At the DFT (PBEsol) level, SrSe (P63/mmc) (remark: without LO-TO splitting) shows a highest phonon wavenumber at q = 0 (without LO–TO splitting) of 183 cm⁻¹.
At the r2SCAN meta-GGA level, TaIrSi (F-43m) (-1.5% biaxial strain in the (001) plane) shows a lowest Γ-point phonon frequency excluding acoustic modes (imaginary reported as negative) of 202.9 cm⁻¹, a lattice thermal conductivity at 300 K, averaged over x, y and z of 50.43 W/m·K, a lattice thermal conductivity perpendicular to the c axis at 300 K of 51.01 W/m·K, a lattice thermal conductivity κ$_L$ along c at 300 K of 49.27 W/m·K and a directionally averaged lattice thermal conductivity at 300 K without isotope scattering of 51.08 W/m·K.
At the HSE06 hybrid DFT level, Hf2Nb2Ga (I4/mmm) shows a calculated band gap of 0.00 eV.
According to DFT-LDA, tetragonal Ga$_2$S$_2$Te (I4$_1$md, tetragonal) has a ΔH$_f$ of -0.61 eV/atom.
At the SOGGA level, MgTiF6 (Fm-3m) (remark: doubtful) shows a conduction-band effective mass of 5.64 m_e.
According to PET-OMAD-S (machine-learned potential), AlBN2 (P-4m2) (+1% biaxial strain in the (001) plane) has a lattice thermal conductivity at 300 K, averaged over x, y and z of 104.8 W/m·K, a lattice thermal conductivity perpendicular to the c axis at 300 K of 121.5 W/m·K, a lattice thermal conductivity κ$_L$ along c at 300 K of 71.38 W/m·K and a directionally averaged lattice thermal conductivity at 300 K without isotope scattering of 107.5 W/m·K.
According to HISS, Sc2SnS4 (C2/m) has a calculated band gap of 1.09 eV.
At the DFT (PBEsol) level, trigonal NbTi$_5$N$_6$ (P$\bar{3}$m1, trigonal) shows a ΔH$_f$ of -1.80 eV/atom.
According to PBEsol+D3, monoclinic AuNa$_4$I$_2$Cl (P2/m, monoclinic) has a conduction-band effective mass of 0.33 m_e.
At the evGW0@r2SCAN level, monoclinic AlInCu$_2$O$_4$ (C2/m, monoclinic) shows a calculated minimum direct energy gap of 2.709 eV.
At the HSE06 hybrid DFT level, hexagonal WZrGe (P$\bar{6}$2m, hexagonal) (in the TiWGe lattice) shows a calculated band gap of 0.00 eV.
At the DFT (PBEsol) level, 4H-SiC (P63mc) (-1% biaxial strain in the (10-10) plane) shows a cell volume per atom of 10.2 A^3/atom. Experimentally, unstrained SiC (R3m) has a volume of 10.35 Å³/atom (diffraction).
According to SCAN+rVV10, monoclinic AlGaB$_2$Sb$_4$ (Cm, monoclinic) has a calculated minimum direct energy gap of 0.265 eV.
According to r2SCAN meta-GGA, zinc monoxide (-2% (10$\bar{1}$0) biaxial strain) has a lowest Γ-point phonon frequency excluding acoustic modes (imaginary reported as negative) of 88.57 cm⁻¹.
According to HSE06+D3, alpha-CF4 (C2/c) (remark: without LO-TO splitting) has a highest phonon wavenumber at q = 0 (without LO–TO splitting) of 1333 cm⁻¹.
At the HSE06 hybrid DFT level, tetragonal CuLaN (P4/nmm, tetragonal) shows a ΔH$_f$ of -0.75 eV/atom.